Within r²SCAN0, a neutral As-on-Sb antisite (site 1 of 5) in In2Al4AsSb5 [P1] (24-atom cell) is found to have a computed widest gap near the Fermi level of 1.800 eV and a computed gap between filled and empty levels of 1.800 eV.
Sc_Cu in 2H-CuAlO2 (substituted fraction x = 1/8) was studied in r²SCAN0, where its computed widest gap near the Fermi level equals 1.676 eV and its computed gap between filled and empty levels equals 0.934 eV.
Within GGA-PBEsol, AlBAs2 [P1] is found to have a computed widest gap near the Fermi level of 0.486 eV and a computed gap between filled and empty levels of 0.486 eV.
Within HSE, PbCdSeTe [P1] is found to have a computed widest gap near the Fermi level of 0.840 eV and a computed gap between filled and empty levels of 0.840 eV.
Within DD-r²SCANH, KAu2PSe4 [I222] is found to have a computed widest gap near the Fermi level of 2.155 eV and a computed gap between filled and empty levels of 2.155 eV.
P_N (3-fold site) in KH8N3 [C2221] (with 8.33% phosphorus) was studied in SCAN, where its computed widest gap near the Fermi level equals 2.470 eV and its computed gap between filled and empty levels equals 2.470 eV.
Within HISS, Se_O (next to 1 Ti) in K2NiF4-type Sr2TiO4 (with 2.78% selenium) is found to have a computed widest gap near the Fermi level of 3.631 eV and a computed gap between filled and empty levels of 3.631 eV. Experiment gives undoped Sr2TiO4 (I4/mmm) a band gap of 3.5 eV (powder, UV-Vis against BaSO4).
V_Zn^0 in cesium potassium zinc antimonide (Cs2K2ZnSb2) [R-3m] (28-site supercell) was studied in GGA-PBEsol, where its computed widest gap near the Fermi level equals 0.578 eV and its computed gap between filled and empty levels equals 0.578 eV.
Sr substituting for Cd in CdIn2O4 [I41/amd] (1 in 4) was studied in HSE, where its computed widest gap near the Fermi level equals 2.671 eV and its computed gap between filled and empty levels equals 2.671 eV.
Within LDA, CuSiO3 [Pmma] (remark: not the ground state) is found to have a computed widest gap near the Fermi level of 1.933 eV and a computed gap between filled and empty levels of 0.039 eV. Experiment gives CuSiO3 (dehydrated dioptase, R-3) a band gap of 3.52 eV (powder, 300 K, UV-VIS reflectance).
Ga3Al4N7 [R-3m] was studied in HSE, where its computed widest gap near the Fermi level equals 4.028 eV and its computed gap between filled and empty levels equals 4.028 eV.
Bi substituting for Al (4-fold site) in sillimanite (Al2SiO5) [Pnma] (1 in 16) was studied in GGA-PBEsol (remark: doubtful: the cell isn't fully relaxed), where its computed widest gap near the Fermi level equals 3.723 eV and its computed gap between filled and empty levels equals 3.723 eV. Experiment gives undoped Al2SiO5 (Pnma) a band gap of 9.1 eV (single crystal, XPS valence edge plus core-level electron energy loss onset).
Within r²SCAN, Bi_i^0 in intermetallic Ca8AuBi5 [I-4] (28-site supercell) is found to have a computed widest gap near the Fermi level of 0.550 eV and a computed gap between filled and empty levels of 0.000 eV.
Within GW (G₀W₀@r²SCAN), Mo_Zn in zinc telluride (ZnTe) [P6422] (substituted fraction x = 1/12) is found to have a computed widest gap near the Fermi level of 0.554 eV and a computed gap between filled and empty levels of 0.554 eV. In the lab, undoped ZnTe (F-43m) shows a band gap of 2.39 eV (2 K).
V_P^0 in Na2AgPO4 [I-42m] (32-site supercell) was studied in DD-r²SCANH (remark: doubtful), where its computed widest gap near the Fermi level equals 2.990 eV.
Bi_S in GdSF [P4/nmm] (substituted fraction x = 1/8) was studied in PBE0 (remark: doubtful: the run may have ended in a false, metastable or unconverged electronic or spin state), where its computed widest gap near the Fermi level equals 0.928 eV, its computed gap between filled and empty levels equals 0.000 eV and its net spin moment of the cell equals 56 μB. Measurements on undoped GdSF (P4/nmm) find a band gap of 2.53 eV (optical absorption edge).
Within M06-SX, Bi2Sb4Se3Te6 [P1] is found to have a computed widest gap near the Fermi level of 0.689 eV and a computed gap between filled and empty levels of 0.689 eV.
rubidium manganese mercury chloride (Rb2MnHgCl6) [R-3] was studied in HSE (remark: not the ground state), where its computed widest gap near the Fermi level equals 1.711 eV, its computed gap between filled and empty levels equals 1.711 eV and its largest spin moment on one atom equals 4.553 μB.
Within mTASK, v_Zn^0 (site 1 of 8) in ordered ZnS0.5Se0.25Te0.25 [P3m1] (48-site supercell) is found to have a computed widest gap near the Fermi level of 1.867 eV and a computed gap between filled and empty levels of 0.000 eV.
CuCNS [P63mc] was studied in HSE, where its computed widest gap near the Fermi level equals 3.104 eV and its computed gap between filled and empty levels equals 3.104 eV. Measurements on it find a band gap of 3.6 eV.
Within HSE06+D3(BJ), a neutral Se vacancy (site 1 of 2) in W2SSe2Te [P3m1] (24-atom cell) is found to have a computed widest gap near the Fermi level of 0.771 eV and a computed gap between filled and empty levels of 0.771 eV.
Within HSE, a neutral Ni vacancy in Bi2MnNiO6 [P21/c] (40-atom cell) is found to have a computed widest gap near the Fermi level of 1.454 eV, a computed gap between filled and empty levels of 0.206 eV, a net spin moment of the cell of 16 μB and a largest spin moment on one atom of 2.771 μB.
A neutral Ba vacancy in Ba2CuWO6 [I4/mmm] (30-atom cell) was studied in HSE (remark: doubtful), where its computed widest gap near the Fermi level equals 1.056 eV.
HfPtS2Se2 [P3m1] was studied in HSE06+D3(BJ), where its computed widest gap near the Fermi level equals 0.964 eV and its computed gap between filled and empty levels equals 0.964 eV.
Within GGA-PBEsol, a neutral Ag vacancy (site 2 of 2) in NaAg2SbBr6 [R3] (30-atom cell) (remark: doubtful: the moment doesn't fit the electron count, so bands are partly filled on this k-mesh) is found to have a computed widest gap near the Fermi level of 1.894 eV and a computed gap between filled and empty levels of 0.000 eV.
Within HSE, As_Si in Cu2HgSiSe4 [Pmn21] (substituted fraction x = 1/4) is found to have a computed widest gap near the Fermi level of 0.523 eV and a computed gap between filled and empty levels of 0.000 eV.
Within HSE, Mo_Ge in stannite-type Cu2HgGeS4 (substituted fraction x = 1/5) (remark: doubtful) is found to have a computed widest gap near the Fermi level of 0.798 eV. In experiments on undoped Cu2HgGeS4 (high-temperature orthorhombic, Pmn21), the band gap is 1.6 eV.
V_P^0 (site 2 of 5) in AlB5P5As [Pm] (24-site supercell) was studied in HSE (remark: doubtful: the cell, or its vacuum, may be too small for this result), where its computed widest gap near the Fermi level equals 0.521 eV.
Within HISS, a sheet of YI3 is found to have a computed widest gap near the Fermi level of 3.227 eV and a computed gap between filled and empty levels of 3.227 eV.
Within r²SCAN, In5GaP4As2 [P-4m2] is found to have a computed widest gap near the Fermi level of 0.703 eV and a computed gap between filled and empty levels of 0.703 eV.
Pb_Te^0 (site 1 of 2) in Pb3SSeTe [P3m1] (36-site supercell) was studied in N12-SX (remark: doubtful: the moment doesn't fit the electron count, so bands are partly filled on this k-mesh), where its computed widest gap near the Fermi level equals 0.230 eV, its computed gap between filled and empty levels equals 0.000 eV, its net spin moment of the cell equals 1 μB and its largest spin moment on one atom equals 0.176 μB.
Cu substituting for Cd in Cs3CdH5 [I4/mcm] (1 in 4) was studied in GGA-PBEsol (remark: doubtful: the moment doesn't fit the electron count, so bands are partly filled on this k-mesh), where its computed widest gap near the Fermi level equals 2.531 eV and its computed gap between filled and empty levels equals 0.000 eV.